RbK2SbBr6 in No. 146, neutral vacant K site (Va_K) (site 1 of 2), pure-element reservoirs, 40-atom supercell
functional: r²SCAN
formation energy: 4.4 eV

HfZr2PtAu2Al3 in Amm2
functional: LDA
remark: doubtful: it includes the strain energy of another functional's geometry
ΔE$_{f}$: -0.8 eV atom⁻¹

Hf$_{4}$SnC$_{2}$Bi in No. 187, neutral bismuth-on-tin antisite defect, 32-atom supercell
functional: rev-vdW-DF2
near-Fermi-level density of states (DOS, window half-width ≈ 0.4 eV): 0.420 states/eV per atom

CoCu$_{2}$Al in No. 160
functional: HSE06
theoretical band-gap energy: 0.0 eV

Sc$_{3}$SeS$_{2}$ in No. 71, (100)-oriented surface, 3.7 Å thick
functional: r²SCAN
WF: 3.0 eV

InAl4As4Sb in Imm2
functional: PET-OMAD-S (machine-learned potential)
cell volume per atom: 25 Å³ per atom

SrRhGeSi$_{2}$ in No. 107
functional: optB88-vdW
near-Fermi-level density of states (DOS, window half-width ≈ 0.4 eV): 0.379 states/eV per atom

MgLa$_{2}$Pt$_{2}$Al$_{3}$ in No. 8
functional: GGA-PBEsol
ΔE$_{f}$: -0.8 eV atom⁻¹

Hf$_{2}$VS$_{4}$Te$_{2}$ in No. 12, sheet, 1 ML
functional: LDA
DOS spin polarization near E$_{F}$: 77.38 %
maximum local spin moment: 1.346 Bohr magnetons

Ca$_{3}$Ir$_{2}$B in No. 15, neutral calcium-on-iridium antisite defect, 24-atom supercell
functional: HISS
near-Fermi-level density of states (DOS, window half-width ≈ 0.4 eV): 0.386 states/eV per atom

fluorite-type gold dialuminide, (311)-oriented surface, 5.4 Å thick
functional: HSE06
remark: doubtful: it includes the strain energy of another functional's geometry
E$_{surf}$: 1.5 J/m2

YScCu in No. 129, (100)-oriented surface, 11.1 Å thick
functional: HSE06
theoretical band-gap energy: 0.0 eV

Sr$_{2}$ZnPBi in No. 11, (010)-oriented surface, 4.5 Å thick
functional: HISS+SOC
ionization potential (IP): 4.3 eV

TaSn$_{2}$Se$_{6}$, neutral selenium-on-tin antisite defect in a sheet, 27 atoms per supercell, pure elements as reference
functional: HSE06
remark: doubtful: it includes the strain energy of another functional's geometry
formation energy: 2.1 eV

SrZnO$_{2}$ (strontium zincate) in No. 63
functional: HSE06
theoretical band-gap energy: 3.8 eV
experiment: SrZnO2 (Pnma): band gap 3.95 eV (nanostructure, optical absorption edge)

Ag$_{4}$TiTe$_{4}$ in No. 121
functional: HSE06
theoretical largest spacing between adjacent energy levels near the Fermi level: 1.580 eV
theoretical E$_{gap}$ (HOMO-LUMO): 1.580 eV

CrB-type niobium monoboride in No. 63, (100)-oriented surface, 9.8 Å thick
functional: r2SCAN+D3(BJ)-ATM
WF: 4.0 eV
experiment: NbB (Cmcm): work function 3.61 eV (298 K)

Sc$_{3}$Rh$_{4}$Ga in No. 166, neutral scandium-site vacancy (8-fold site), 32-atom supercell
functional: HSE03
near-Fermi-level density of states (DOS, window half-width ≈ 0.4 eV): 0.261 states/eV per atom

ZrTe$_{3}$ (zirconium tritelluride) in No. 11
functional: r2SCAN+D3(BJ)
average interlayer spacing: 10.11 Å

ordered Ga$_{0.4}$Al$_{0.6}$P$_{0.2}$As$_{0.8}$ in No. 160, (11-20)-oriented surface, 8.0 Å thick
functional: r2SCAN+rVV10
ionization potential (IP): 5.6 eV

Cs2PdS2 in Immm, (010) surface, 7.4 Å film
functional: GGA-PBEsol
E$_{surf}$: 0.4 J/m2

Li$_{3}$As (trilithium arsenide) in No. 194, neutral lithium self-interstitial, 24-atom supercell
functional: TPSS
remark: doubtful
net μ$_{spin}$ per cell: 0.259 Bohr magnetons
maximum local spin moment: 0.005 Bohr magnetons

Ta4NiAl in P4/mcc, Ge substituting for Al, 1 in 4
functional: GGA-PBEsol
near-Fermi-level density of states (DOS, window half-width ≈ 0.4 eV): 0.732 states/eV per atom

HfGaAl$_{2}$ in No. 69
functional: GGA-PBEsol
cell volume per atom: 17 Å³ per atom

Ti$_{2}$Co$_{3}$Ni in No. 166
functional: GGA-PBEsol
remark: doubtful: the cells may be in different spin or electronic states, so their differences needn't come from the stated change
near-Fermi-level density of states (DOS, window half-width ≈ 0.4 eV): 1.387 states/eV per atom

B2 ErZn in No. 221, (110)-oriented surface, 7.4 Å thick
functional: GGA-PBEsol
magnetization M: 1.2 μB per atom

AgAu$_{3}$Hg$_{4}$S$_{4}$ in No. 2
functional: GGA-PBEsol
bulk modulus B: 33 GPa

Au4GaSnSb2 in I4/mmm
functional: PET-MAD-S 1.6 (machine-learned potential)
remark: without LO-TO splitting
highest optical phonon frequency at Γ: 158 cm⁻¹

Pt$_{2}$Pd$_{7}$ in No. 162, neutral platinum-site vacancy, 27-atom cell, Pd-rich growth conditions
functional: LDA
remark: doubtful: it includes the strain energy of another functional's geometry
formation energy: 2.0 eV

MgY$_{8}$S$_{4}$ in No. 87, (101)-oriented surface, 11.0 Å thick
functional: LDA
remark: doubtful: it includes the strain energy of another functional's geometry
E$_{surf}$: 1.4 J/m2

Ta$_{2}$WCo$_{12}$ in No. 87
functional: PET-OMat-S (machine-learned potential)
cell volume per atom: 12 Å³ per atom

BaSr3Zn2 in C2/m, (110) surface, 8.6 Å film
functional: r²SCAN
near-Fermi-level density of states (DOS, window half-width ≈ 0.2 eV): 1.139 states/eV per atom